Calculated properties

B1 PbS, selenium replacing sulfur (Se_S), 1 out of 16; DFT-PBE; lattice constant a: 6.027 Å; mean distance from the doped site to its 6 nearest neighbours: 3.059 Å; change in volume per atom: 0.681 %
(1 0 0)-oriented NiPtGe surface [I-4m2, no. 119], slab thickness = 3.9 Å; DFT-PBEsol; computed band gap: 0.00 eV
PdNa2C2 [P-3m1, no. 164], rhodium replacing palladium (Rh_Pd), 1 out of 6; DFT-PBEsol; computed widest gap near the Fermi level: 0.319 eV; computed gap between filled and empty levels: 0.000 eV [expt.: undoped PdNa2C2 (P-3m1): smallest direct gap = 2.09 eV (powder, diffuse reflectance)]
ordered SnSe0.25S0.75 [Pm, no. 6]; rev-vdW-DF2; lattice constant a: 4.374 Å; lattice constant b: 4.065 Å; lattice constant c: 11.38 Å; density: 5.331 g/cm³; mean distance to the nearest neighbour: 2.673 Å; β of the conventional cell: 90.10 °
(11-20)-oriented ordered Cd0.5Hg0.5Se surface [P3m1, no. 156], slab thickness = 8.8 Å; hybrid DFT (HSE06); computed band gap: 1.82 eV
(11-20)-oriented CdPbTe2 surface [R-3m, no. 166], slab thickness = 8.8 Å; DFT (LDA); ionization potential: 4.93 eV
monoclinic ZrO2 [P21/c]; HSE06@PBE; computed band gap: 5.61 eV [expt.: band gap = 5.5 eV]
In2CS [P3m1]; DFT-PBEsol; volume: 20.6 Å³ per atom
In3Ga3Se4S2, sheet; SevenNet-l3i5 (machine-learned potential); energy of mixing from In3Se2S and Ga3Se2S as such sheets: 16.66 meV/atom
ordered Sc0.75Ga0.25N [C2/m, no. 12]; SevenNet-0 (machine-learned potential); volume: 11.1 Å³ per atom
Bi2Te3-type In2Te3; PBE+D3(BJ); volume: 30.0 Å³ per atom [expt.: In2Te3 (F-43m): volume = 35.18 Å³/atom (diffraction)]
(0 1 0)-oriented Ta2O5 surface [Cmmm, no. 65], slab thickness = 13.1 Å; PW91 (remark: doubtful: it includes the strain energy of another functional's geometry); surface energy: 0.61 J/m²
brucite-type CdH2O2, two-dimensional crystal, 4 monolayers; optB88-vdW; electron affinity: 2.71 eV
In2Ga2Se3Te [P3m1], Si substituting for Ga (site 2 of 2), 1 in 8; PBE+D3(BJ); substitution energy: 1.48 eV
fcc Pt, neutral platinum self-interstitial (Pt_i), 27-atom simulation cell, with respect to the elemental phases; GFN1-xTB (tight binding); formation energy: 3.61 eV
RbCsO6Cl2 [R3m, no. 160]; DFT (LDA); computed widest gap near the Fermi level: 5.234 eV; computed gap between filled and empty levels: 5.234 eV